Simulation summary

We ran SG4 on rhombohedral Pd$_{2}$Te$_{3}$ in R$\bar{3}$m, #166 (remark: doubtful: it includes the strain energy of another functional's geometry) and found that its formation energy is -0.35 eV per atom. When orthorhombic SrPbGeSe$_{4}$ in Ama2, #40 is calculated with r2SCAN+rVV10, the onset of strong absorption (10 per μm) is 2.372 eV, the reflectance at 589 nm is 30.97 %, the refractive index at 589 nm is 3.503, the extinction coefficient at 589 nm is 0.145, the refractive index at 193 nm is 1.811 and the extinction coefficient at 193 nm is 2.013. When monoclinic Rh$_{5}$Ge in C2/m, #12 (biaxially strained by +3% in the (001) plane) is calculated with rMS-RPBEl, the calculated band gap is 0.00 eV. We ran r2SCAN+D3(BJ) on As4Te3S3 in Cm (remark: doubtful) and found that its mean electron effective mass is 0.27 electron masses. We ran optB88-vdW on orthorhombic ordered K$_{0.5}$Na$_{0.5}$TaO$_{3}$ in Amm2, #38 (pressure: 7.5 GPa) and found that its calculated band gap is 2.21 eV. When GaAlBi2 in Pmm2 (-3% biaxial strain in the (001) plane) is calculated with r2SCAN (remark: doubtful), the energy relative to the unstrained cell is 12.99 meV/atom. We ran TPSS on rhombohedral BiVCl$_{6}$ in R$\bar{3}$, #148 and found that its density of states within about 0.2 eV of the Fermi level is 0.729 states/eV per atom, its spin polarisation near the Fermi level is 100 % and its largest spin moment on one atom is 1.839 μB. We ran HSE06 on rhombohedral ordered CoSbSe$_{0.25}$S$_{0.75}$ in R3, #146 and found that its formation energy is -0.36 eV per atom. We ran mBEEF on Hf3Ga2 in P4/mbm (+3% biaxial strain in the (001) plane) and found that its density of states within about 0.2 eV of the Fermi level is 0.872 states/eV per atom and its mean in-plane stress, positive in tension is 1.792 GPa. When monoclinic ordered Sn$_{0.75}$Si$_{0.75}$Ge$_{0.5}$C in Cm, #8 is calculated with r2SCAN, the density of states within about 0.4 eV of the Fermi level is 0.114 states/eV per atom. When tetragonal Ta$_{2}$TiWCo$_{8}$ in P$\bar{4}$m2, #115 (pressure: 8 GPa) is calculated with PBEsol (remark: doubtful: two programs disagree under PBEsol), the reflectance at 589 nm is 64.06 %, the extinction coefficient at 589 nm is 4.030 and the extinction coefficient at 193 nm is 2.509. We ran WC on rhombohedral LiGaMn$_{2}$O$_{6}$ in R3, #146 (ferromagnetic order) and found that its mean electron effective mass is 1.28 electron masses. When monoclinic C$_{12}$H$_{16}$CdN$_{2}$O$_{8}$ in C2/m, #12 is calculated with r2SCAN+D3(BJ), the lattice constant a is 14.35 Å, the lattice constant b is 6.787 Å, the lattice constant c is 8.447 Å, the density is 1.940 g/cm³, the mean distance to the nearest neighbour is 1.139 Å and the β of the conventional cell is 116.9 °. We ran PBEsol+SOC on monoclinic Nb$_{2}$Co$_{7}$ in C2/m, #12 (biaxially strained by +1.6% in the (100) plane) and found that its density of states within about 0.2 eV of the Fermi level is 1.404 states/eV per atom, its largest spin moment on one atom is 1.024 μB and its largest orbital moment on one atom, in size is 0.059 μB. In experiments on BaSnO3 (Pm-3m) at ambient pressure, the volume is 13.87 Å³/atom (diffraction). We ran r2SCAN on cubic barium stannate in Pm$\bar{3}$m, #221 (pressure: 12 GPa) and found that its volume is 13.3 Å³ per atom. When tetragonal FeMoS$_{4}$Cl in P4/nmm, #129 is calculated with r2SCAN+rVV10 (remark: without LO-TO splitting), the highest zone-center phonon frequency is 480 cm⁻¹. When MnFe8Ru3Pd4 in P4mm is calculated with PBEsol (remark: doubtful), the net magnetic moment is 0.91 μB per atom. When RbKCu4Cl4I2 in Pm (+4.5% biaxial strain in the (100) plane) is calculated with r2SCAN, the mean electron effective mass is 0.40 electron masses. When tetragonal Mn$_{2}$Ga$_{3}$ in P4/m, #83 (NM calculation) is calculated with PBEsol, the volume is 12.9 Å³ per atom. We ran GAM on Co2Si3 in P-3m1 (on the lattice of Co2Al3) and found that its density of states within about 0.2 eV of the Fermi level is 0.391 states/eV per atom. When Ba3Y2MoO9 in P-3m1 is calculated with PBEsol, the calculated band gap is 1.85 eV. We ran HSE06 on monoclinic CaHgAs in C2/m, #12 and found that its formation energy is -0.75 eV per atom. We ran PBEsol on cubic Pd$_{3}$Ga$_{7}$ in Im$\bar{3}$m, #229 and found that its volume is 16.7 Å³ per atom. We ran RPA@PBEsol on cubic Mn$_{2}$CoIn in F$\bar{4}$3m, #216 (remark: doubtful: it includes the strain energy of another functional's geometry) and found that its formation energy is 0.04 eV per atom.